Simulation summary

We ran r2SCAN+rVV10 on trigonal Rb3Sb2Br9 (P-3m1) and found that its volume is 35.5 Å³/atom. Experiment gives it a volume of 37.89 Å³/atom (diffraction).
When HfMoSi (F-43m) is calculated with r2SCAN meta-GGA, the volume is 19.2 Å³/atom.
We ran r2SCAN meta-GGA on monoclinic LaNbO4 (P2_1/c) and found that its volume is 13.8 Å³/atom. As measured, LaNbO4 (C2/c) has a volume of 13.85 Å³/atom (diffraction).
We ran r2SCAN meta-GGA on monoclinic SrPb4Be16Ti4O29 (Cm) and found that its volume is 9.4 Å³/atom.
We ran r2SCAN+rVV10 on cubic Mg3PbO (Pm-3m) and found that its volume is 16.6 Å³/atom.
When orthorhombic MgHgCd (Pnma) is calculated with r2SCAN meta-GGA, the volume is 21.3 Å³/atom.
When orthorhombic HgMoO4 (Pmn2_1) is calculated with r2SCAN+D4, the volume is 15.4 Å³/atom. In the lab, HgMoO4 (C2/c) shows a volume of 13.58 Å³/atom (diffraction).
When monoclinic Sb2S3 (P2_1/m) is calculated with DFT (PBEsol), the volume is 24.0 Å³/atom. Experiment gives Sb2S3 (Pnma) a volume of 24.25 Å³/atom (diffraction).
When tetragonal K4AgCl5 (I4) is calculated with r2SCAN+rVV10, the volume is 28.1 Å³/atom.
When tetragonal LiScNi2Sb2 (P-4m2) is calculated with r2SCAN+rVV10, the volume is 17.9 Å³/atom.
We ran r2SCAN meta-GGA on trigonal Th3C2As (P-3m1) and found that its volume is 21.9 Å³/atom.
We ran DFT (PBE) on cubic SrCdPb6 (Fm-3m) and found that its volume is 31.4 Å³/atom.
When tetragonal KBe4GeAs2 (P4mm) is calculated with r2SCAN meta-GGA, the volume is 17.3 Å³/atom.
We ran r2SCAN+rVV10 on trigonal SrMg5SbAs3 (P3m1) and found that its volume is 24.1 Å³/atom.
We ran r2SCAN+rVV10 on orthorhombic PbLuCuS3 (Cmcm) and found that its volume is 20.6 Å³/atom.
We ran DFT (PBE) on tetragonal MgIrAl2 (P4_2/mnm) and found that its volume is 18.3 Å³/atom.
When orthorhombic SiBr2 (Pnma) is calculated with r2SCAN+D4, the volume is 32.9 Å³/atom. When SiBr2 (C2/c) is measured, the volume is 34.42 Å³/atom (250 K, diffraction).
We ran r2SCAN meta-GGA on cubic Nb6Mo2C7 (P4_332) and found that its volume is 11.8 Å³/atom.
When cubic LaAl3 (Pm-3m) is calculated with r2SCAN meta-GGA, the volume is 21.9 Å³/atom.
When orthorhombic CsSn2F5 (Fmm2) is calculated with r2SCAN+rVV10, the volume is 19.5 Å³/atom.
We ran r2SCAN+rVV10 on AuSbO3 (C2/m) and found that its volume is 15.2 Å³/atom.
When LuCuO2 (P63/mmc) is calculated with r2SCAN meta-GGA, the volume is 14.5 Å³/atom.
We ran r2SCAN+rVV10 on orthorhombic SrZnAs2 (Imm2) and found that its volume is 22.7 Å³/atom.
When rhombohedral Bi2PoSe2 (R-3m) is calculated with r2SCAN+rVV10, the volume is 31.7 Å³/atom.